* monoclinic PdNb2O6 in C2/c, (100) surface: r2SCAN+U+rVV10 surface energy γ 0.53 J/m2
* cubic Ta3Cd2N in P4_132: r²SCAN modulus of rigidity 113 GPa, E-modulus 286 GPa
* Fe2NiB in I-4, (110) surface: RPBE RPBE adsorption energy of H -0.47 eV, RPBE adsorption energy of S -1.86 eV, difference in energy of adsorption (H minus S) at the GGA-RPBE level 1.39 eV
* NaGeSbO5 in C2/c: r²SCAN high-frequency dielectric constant ε_∞ (r2SCAN) 3.32
* LiLaBi2 in P4/nmm: r²SCAN bulk elastic modulus 43 GPa
* monoclinic Pb3O2Br2 in C2/m: HSE06 calculated direct band gap 2.43 eV
* cubic MgPt7 in Fm-3m, (331) surface: r²SCAN surface energy γ 1.89 J/m2
* Zn5Al7 in Pmm2, (130) surface: r²SCAN workfunction 4.05 eV
* orthorhombic strontium indium oxide in Pnma, (010) surface: r²SCAN ionisation energy I at the semilocal level 5.59 eV, depth of the conduction band minimum below the vacuum level in semilocal DFT 2.96 eV
* orthorhombic CaSc5Pd6 in Cmmm: r²SCAN formation energy -0.86 eV per atom
* monoclinic BaZn2(PO4)2 in P2_1/c: HSE06 calculated E_gap 6.12 eV
* zircon-type terbium orthovanadate: derived from HSE06, and from the study of doping limits (r2SCAN, against HSE06's band edges) energy difference between the n-type and p-type doping limits 4.58 eV
* cubic Gd3GaO in Pm-3m: r²SCAN largest atomic magnetic moment 7.01 μ_B, spontaneous magnetization 0.00 T, absolute spin polarisation at the Fermi level 0.00 %, ferromagnetic stabilization energy relative to the lowest competing magnetic order -24 meV per magnetic atom
* tetragonal TiSnO4 in P-42_1m, (100) surface: r2SCAN+rVV10 surface energy γ 1.39 J/m2
* monoclinic HfZr5C4 in C2/m, native C interstitial (C(i)): r²SCAN binding energy of a single interstitial C atom 2.56 eV, effective volume of one added carbon atom 1.4 Å3, change in total magnetic moment of the cell on adding one C atom 0.00 μ_B
* tetragonal PrNi2Si2 in I4/mmm, (103) surface: the study of adsorption in HSE06+D4 (starting from r2SCAN's structures) H adsorption energy (HSE06+D4) -0.68 eV, CO adsorption energy (HSE06+D4) -1.52 eV, difference in adsorption energies (H minus CO) at the HSE06-D4 level 0.83 eV
* monoclinic La4Zn3O9 in P2_1/c: PBEsol mean atomic volume 15.5 Å³ per atom
* cubic W24Mo7Sn in Fm-3m, dilute Sn impurity: PBEsol (remark: with the Sn on W) enthalpy of solution of the dopant 1.20 eV, dissolution energy per dopant atom at saturation 1.24 eV, impurity relaxation volume Ω_rel 3.5 Å3, vacancy–solute binding energy E_b 0.72 eV
* Ni7MnTa16O48 in C2/m, (110) surface: r2SCAN+U (remark: may be polar) surface energy γ 1.68 J/m2
* triclinic Bi8Al7Cr(BO3)16 in P1: r²SCAN crystallographic density D_x 4.46 g/cm3, signed distance to the hull of all other phases (positive above) 45 meV atom⁻¹, E_coh 5.94 eV per atom
* monoclinic Sr2(CN2)Cl2 in C2/m: r2SCAN+rVV10 mean atomic volume 20.8 Å³ per atom [experiment: volume = 20.98 Å³/atom (diffraction)]
* hexagonal SrTl2 in P6_3/mmc: r²SCAN formation energy -0.45 eV per atom
* cubic ZnCoFe4O8 in F-43m: r2SCAN+U modulus of rigidity 74 GPa, E-modulus 195 GPa [experiment: Co0.5Zn0.5Fe2O4 (alloy, Fd-3m): Young's modulus = 164 GPa (polycrystal, sintered, measured density 5.19 g/cm3)]
* orthorhombic YAsTe in Pnma: evGW0 from r2SCAN minimum direct band gap (evGW0) 0.65 eV